Task: estimate the r²SCAN result for the (110) surface of Y2NiRh [Fm-3m] (no spin).
Answer: work function 3.4 eV

Q: What does an estimate of Eu²⁺'s light (r2SCAN+U ΔSCF and a learned potential's force constants, scaled to measurement) give for strontium hydride bromide (SrHBr) [P4/nmm, no. 129]?
A: The estimated Eu²⁺ 5d–4f emission energy is 2.14 eV.

Task: estimate the HSE result for Ga3AlSe4 [P3m1].
Answer: theoretical E_g^dir 2.07 eV

Task: estimate the VASP (PBEsol, Makov-Payne) result for three-coordinated O vacancy next to the Sn dopant in the polar phase of HfO2 (Δμ(O) = −4 eV).
Answer: adiabatic detrapping energy of the first captured electron 2.67 eV, optical trap depth E_opt for the first electron 3.86 eV and E_bind 0.162 eV

Q: What does r²SCAN give for InRhV2O8 [C2/m, no. 12]?
A: The volume is 13 Å³ per atom.

Q: What does PET-MAD, by classical dynamics give for Li2SO4 [I-42m] (element: Li, temperature: 600, vacancies: 2) (remark: the mean slope of a curved Arrhenius plot)?
A: The activation energy for Li diffusion with 2% Li vacancies from MD with a universal potential is 0.64 eV.

Q: What does r²SCAN give for Ba2BiMgO6 [Fm-3m]?
A: The crystallographic density D_x is 6.90 g/cm^3, the E_compound − E_competing phases is 69 meV/atom, the E_coh is 4.69 eV per atom and the density of states at the Fermi energy is 0.55 per eV per atom.

Task: estimate the r2SCAN ΔSCF with a full core hole result for the Br–Si–NH–Si(O)–OCH3 surface dimer (ε = −1.9%).
Answer: Si 2p XPS shift of the left-hand atom 1.31 eV and right-atom Si 2p core level shift 1.76 eV

Q: What does r2SCAN+rVV10 give for ZrGeSb [P4/nmm, no. 129]?
A: The crystallographic density D_x is 7.53 g/cm^3, the E_compound − E_competing phases is -15 meV/atom, the E_coh is 4.94 eV per atom and the density of states at the Fermi energy is 0.31 per eV per atom.

Q: What does r²SCAN give for RbLiO [Pnma]?
A: The volume is 17 Å³ per atom.
When RbLiO (Pnma) is measured, the volume is 17.11 Å³/atom (diffraction).

Q: What does r²SCAN give for TbRhSn [P-62m, no. 189]?
A: The ΔE_f is -1.0 eV per atom.

Q: What does r²SCAN give for a neutral Si vacancy in LiSi2N3 [Cmc21] (Si-rich)?
A: The formation energy is 11.5 eV.

Q: What does r²SCAN give for CsHoAl4C4 [P-3m1, no. 164] (remark: 4f levels left out)?
A: The theoretical energy gap is 0.4 eV.

Task: estimate the r2SCAN ΔSCF with a full core hole result for the HO-Si-Si(O)-SH dimer configuration at ε = −1.7%.
Answer: oxygen 1s binding-energy shift ΔE_B -0.07 eV and right-atom Si 2p core level shift 1.05 eV

Q: What does r2SCAN+rVV10 give for Li2PbZnO4 [I-4, no. 82]?
A: The crystallographic density D_x is 6.01 g/cm^3 and the E_coh is 4.02 eV per atom.

Task: estimate the r2SCAN+D4 result for CdGe2I6 [P-31m, no. 162].
Answer: magnetization M 0.0 μ_B/atom